La5AgTi2O7S5 (Pnma): calculated and measured properties

Volume
- calculated, r2SCAN meta-GGA: 17.94 Å³/atom
- expt.: 17.91 Å³/atom (diffraction)

Band gap
- calculated, HSE06 hybrid DFT: 2.71 eV
- calculated, r2SCAN meta-GGA: 1.89 eV
- expt.: 2.2 eV